B3LYP predicts that chalcopyrite ZnSnAs2 (on the r2SCAN+rVV10 structure) has a theoretical E_g of 0.90 eV. Measurements on it find a band gap of 0.73 eV.
revPBE predicts that Ni3P (I-4) has a net magnetization of 0.00 Bohr magnetons per atom.
rVV10 predicts that Nb2SnC MAX phase has an aggregate shear modulus of 76.8 GPa, an effective isotropic Young modulus Y of 198 GPa, a polycrystalline Poisson's ratio ν of 0.287, a C11 of 241 GPa, a C12 of 92.9 GPa and a C13 of 121 GPa. Experiment gives it a Young's modulus of 216 GPa (211 MAX phase).
GGA-PBE gives zircon-type YVO4 a heat of formation of -3.05 eV atom⁻¹.
vdW-DF3-opt2 predicts that benitoite-type BaTiSi3O9 has a C33 of 212 GPa, a C44 of 54.9 GPa and a C66 of 59.4 GPa.
B3LYP gives RbOs2O6 β-pyrochlore a lattice parameter a of 10.187 Å. Experiment gives it a = 10.114 Å (β-pyrochlore).
DFT-LDA gives CsGeI3 (R3m) a cell volume per atom of 38.3 Å^3/atom. In experiments on it, the volume is 42.79 Å³/atom (293 K, diffraction).
SCAN gives NaBO2 (R-3c, no. 167) a lattice parameter a of 11.797 Å and a c lattice constant of 6.296 Å. As measured, it has a = 11.925, c = 6.439 Å (X-ray diffraction).
B3LYP gives rock-salt NaF (Fm-3m, no. 225) a heat of formation of -2.97 eV atom⁻¹. Measurements on it find a formation enthalpy of -136 kcal/mol (rock salt).
GGA-PBEsol predicts that CsCu2I3 (Cmcm, no. 63) has a heat of formation of -0.61 eV atom⁻¹.
BEEF-vdW gives cotunnite-type SrH2 a lattice parameter a of 6.431 Å, a unit-cell parameter b of 3.889 Å and a c lattice constant of 7.374 Å. In the lab, SrH2 (Pnma) shows a = 6.382, b = 3.874, c = 7.322 Å (powder X-ray diffraction, on the paper's own axes).
r2SCAN meta-GGA gives CaTaO2N (Pmc21, no. 26) a lattice parameter a of 7.788 Å, a unit-cell parameter b of 5.559 Å and a c lattice constant of 5.667 Å.
revPBE+D3 predicts that SrCrO4 (P21/c) has a cell volume per atom of 14.7 Å^3/atom. As measured, it has a volume of 14.26 Å³/atom (diffraction).
r2SCAN meta-GGA gives Heusler Co2TiSn (Fm-3m) a spin magnetic moment of Co of 1.25 μ_B and a spin magnetic moment of Ti of 0.23 μ_B. Experiment gives it an ordered moment of 1.03 μB (for Co, Moment per Co).
r2SCAN+D3 predicts that HfAu2 (I4/mmm, no. 139) has a lattice parameter a of 3.532 Å and a c lattice constant of 8.693 Å. In experiments on it, a = 3.52 Å (MoSi2 type).
PBE+D3 predicts that WOF4 (P-1, no. 2) (remark: D3 may have made this false) has a cell volume per atom of 15.5 Å^3/atom. As measured, WOF4 (C2/m) has a volume of 14.86 Å³/atom (diffraction).
r2SCAN meta-GGA gives orthorhombic ZnGeN2 (Pna21) a lattice parameter a of 5.458 Å, a unit-cell parameter b of 6.437 Å and a c lattice constant of 5.197 Å. When it is measured, a = 5.467, b = 6.446, c = 5.191 Å (powder XRD, on the paper's own axes).
HSE06 hybrid DFT gives zinc-blende CdSe (F-43m) a theoretical E_g of 1.47 eV. Experimentally, it has a band gap of 1.7 eV (sphalerite, 300 K, direct).
r2SCAN meta-GGA gives hcp Zn (P63/mmc, no. 194) a B_0 of 74 GPa. Measurements on it find a bulk modulus of 69.4 GPa.
r2SCAN+D3 predicts that tetragonal Fe2B (I4/mcm) has a spin magnetic moment of Fe of 2.42 μ_B. Experiment gives it an ordered moment of 1.9 μB (tetragonal CuAl2-type, for Fe).
PBE0 gives orthorhombic As2O5 a lattice parameter a of 4.634 Å, a unit-cell parameter b of 8.573 Å and a c lattice constant of 8.630 Å. As measured, As2O5 (P212121) has a = 4.626, b = 8.449, c = 8.646 Å (diffraction, on the paper's own axes).
LC-ωPBE predicts that CaAlSiN3 (Cc, no. 9) (on the r2SCAN structure) has a theoretical E_g of 10.07 eV. In experiments on CaAlSiN3 (orthorhombic, Cmc21), the band gap is 4.91 eV.
G₀W₀@r2SCAN gives fluorite-type SrF2 (on the r2SCAN structure) a theoretical E_g of 11.08 eV.
DFT-LDA gives tetragonal Na3SbS4 (remark: the highest polar mode's) a zone-center TO phonon frequency of 384 cm⁻¹.